Calculated properties

GGA-PBEsol gives a (110)-oriented slab of MnCo2Al (thickness ≈ 10 Å) a magnetization M of 1.05 Bohr magnetons per atom.
r2SCAN+D3(BJ) predicts that PdCuBr6 (C2/m) has an a of 6.591 angstrom, a lattice constant b of 10.78 angstrom, a lattice parameter c of 6.349 angstrom, a volumetric mass density of 4.886 g/cm3, an average nearest-neighbor distance ⟨dNN⟩ of 2.461 angstrom and a conventional unit cell angle β of 102.0 °.
HSE06 hybrid DFT predicts that Mg_Cu in Ba2Cu2SSe2 (#12) (1 out of 8) (remark: doubtful: it includes the strain energy of another functional's geometry) has an energy of substitution of -0.17 eV.
optPBE-vdW predicts that In_Sn in Pb4SnSeTe4 (#166) (1 out of 4) (remark: doubtful: it includes the strain energy of another functional's geometry) has an energy of substitution of 0.27 eV.
MS0 predicts that Ga substituting for As in ZrNi5As (P4/mmm) (1 in 4) (remark: doubtful: it includes the strain energy of another functional's geometry) has an energy of substitution of 0.15 eV.
PET-MAD-S 1.6 (machine-learned potential) predicts that Pb_Ga in LaCu2Ga3 (#191) (1 out of 18) has an energy of substitution of 1.13 eV.
optB86b-vdW gives Al3NP2 (#44) a calculated max. energy gap near EF of 0.408 eV and a calculated HOMO-LUMO gap of 0.408 eV.
r2SCAN+SOC gives V3Cr (P4/mmm) a DOS within ~0.4 eV of EF of 1.343 states/eV per atom.
HISS+SOC gives the (100) surface of HgZn2S2Te (Imm2) (4.0 Å film) (remark: doubtful: this k-mesh is coarse for a metal) a valence band maximum below the vacuum level of 6.47 eV.
HSE12s gives Pd2AuSnSb (#156) a DOS within ~0.4 eV of EF of 0.298 states/eV per atom.
MACE-MPA-0 (machine-learned potential) predicts that neutral Vac_O (site 3 of 7) in LiBi4Nb3O14 (#15) (44-atom cell, μi = μi(pure element)) has an energy of formation of 3.48 eV.
r2SCAN meta-GGA gives CaMgAgGaSe4 (#82) a hole effective mass (harmonic mean over directions) of 1.996 m0, a G_Hill of 10.58 GPa, an E_VRH of 29.51 GPa, a formation energy referenced to the I-42m phases of Mg2AgGaSe4 and Ca2AgGaSe4 of -1.471 meV atom⁻¹, an isotropic Poisson ratio (VRH) of 0.395 and a longitudinal sound velocity vl (polycrystalline) of 3.815 km/s.
r2SCAN meta-GGA predicts that neutral Vac_Ga (site 5 of 6) in InGa6P7 (#160) (periodic cell with 42 atoms) has an average outward movement of the atoms coordinating the defect site of -0.067 angstrom and a displacement d_max of the most displaced host atom of 0.077 angstrom.
HSE12 gives Hf4IrAu (#123) a DOS within ~0.4 eV of EF of 0.341 states/eV per atom.
HSE06 hybrid DFT predicts that ZrTiSn (#139) (remark: doubtful: it includes the strain energy of another functional's geometry) has an E_f of -0.57 eV atom⁻¹.
SCAN0 gives chalcostibite CuSbS2 (Pnma) a calculated max. energy gap near EF of 2.403 eV and a calculated HOMO-LUMO gap of 2.403 eV. Experiment gives it an optical gap of 1.4 eV (taken as an indirect edge, at an unstated temperature, by diffuse reflectance, on a powder).